First-principles data

* ordered In₀.₂₅Ga₀.₂₅Al₀.₅As₀.₇₅Sb₀.₂₅ (#4), P = 4.5 GPa: DFT-HSE06 computed bandgap energy 1.60 eV
* LiCl (#139): GW (G0W0 from PBE) computed bandgap energy 8.34 eV [experiment: LiCl (NaCl structure, Fm-3m): band gap 9.4 eV]
* hcp Ir, P = 5 GPa: DFT-PBEsol computed bandgap energy 0.00 eV [experiment: Ir (Fm-3m) at ambient pressure: band gap 0 eV (a metal, no gap)]
* ordered Sn₀.₅Si₀.₅O₂ (#47), P = 20 GPa: DFT-r2SCAN computed bandgap energy 3.13 eV
* ordered Sn₀.₅Si₁.₅GeC (#25), -0.75% axial strain in the [010] direction: DFT-PBEsol computed bandgap energy 0.00 eV
* Hf3Zr2Se6Te4 (P3m1): SCAN computed bandgap energy 0.00 eV
* Ga₂BiLaO₆ (#123), P = 9 GPa: DFT (LDA) computed bandgap energy 2.65 eV
* ordered Cd₀.₈Hg₀.₂Te (#160), +1.6% isotropic strain within the (0001) plane: r2SCANh computed bandgap energy 0.89 eV [experiment: unstrained Cd0.8Hg0.2Te (alloy, F-43m): band gap 1.05 eV (300 K, optical transmission)]
* RhCoCuNi (Pmm2), Pmm2 order with 100% unlike pairs: DFT-PBE computed bandgap energy 0.00 eV
* MnTiBa₂O₆ (#225): DFT-HSE06 (remark: not the ground state) computed bandgap energy 2.15 eV
* SrLi₄Se₂I₂ (#123), [001], [100] shear strain component = +4.5%: GW (G0W0 from PBE) computed bandgap energy 3.84 eV
* ordered Sc₀.₅Al₀.₅N (#156): PBEsol0 computed bandgap energy 5.26 eV
* InGa3Al2N6 (Cm), +1% uniaxial strain along [010]: HSE06@PBE computed bandgap energy 3.03 eV
* CsCdBr3 (P63/mmc), +2% uniaxial strain along [11-20]: HSE06@PBE computed bandgap energy 3.96 eV [experiment: unstrained CsCdBr3 (P63/mmc): optical gap 4.1 eV (experimental value quoted from earlier work)]
* Ta₃Ti₃C₄N₂ (#99): DFT-r2SCAN computed bandgap energy 0.00 eV
* ordered Mg₀.₅Zn₀.₅O (#115), [100], [001] shear strain component = +3%: GW (G0W0 from PBE) computed bandgap energy 3.55 eV [experiment: Mg0.5Zn0.5O (alloy): band gap 4.5 eV (film)]
* GaAl2As3 (Imm2): DFT-PBEsol computed bandgap energy 1.35 eV
* ordered Ba₀.₅Ca₀.₅TiO₃ (#225), in the BaSrTi₂O₆ lattice: DFT-HSE06 computed bandgap energy 3.16 eV
* GeBi₂Sb₂S₇ (#156): LDA (VWN) computed bandgap energy 0.39 eV
* α-quartz SiO₂ (#154), -0.8% isotropic strain within the (0001) plane: PBE0@PBE computed bandgap energy 8.34 eV [experiment: unstrained SiO2 (quartz, P3121): band gap 9.0 eV (approximate)]
* TaNbC2 (R-3m), +2.25% biaxial strain in the (0001) plane, other dimensions held: DFT-PBE computed bandgap energy 0.00 eV
* HfZrO4 (P-4m2), +2% uniaxial strain along [110]: HSE06@PBE computed bandgap energy 6.08 eV
* 4H-SnS₂ (#186): DFT (LDA) computed bandgap energy 0.86 eV [experiment: band gap 2.22 eV (4-layer polytype, optical absorption)]
* In2SbBi (P4mm), +2.25% biaxial strain in the (001) plane, other dimensions held: DFT-r2SCAN computed bandgap energy 0.00 eV
* S (P3121): DFT-HSE06 computed bandgap energy 3.60 eV [experiment: S (Fddd): band gap 2.65 eV (298 K)]
* zinc-blende GaN (F-43m), +2.4% biaxial strain in the (001) plane: GW (G0W0 from PBE) computed bandgap energy 2.59 eV [experiment: unstrained GaN (cubic, F-43m): band gap 3.3 eV]
* TaScCa₂O₆ (#123): DFT-PBE computed bandgap energy 2.12 eV
* TiSiO₄ (#216), +1.5% biaxial strain in (001), no Poisson relaxation: LDA+U computed bandgap energy 4.08 eV
* SnZrO₄ (#119): DFT-HSE06 computed bandgap energy 4.95 eV
* HFeO₂ (#2), P = 4 GPa: r2SCANh computed bandgap energy 2.50 eV
* ordered In₀.₅Ga₀.₅Te, 2D form: DFT-PBEsol computed bandgap energy 1.34 eV
* Li3SeS2 (P4/mmm), at 15 GPa: DFT-PBEsol computed bandgap energy 0.00 eV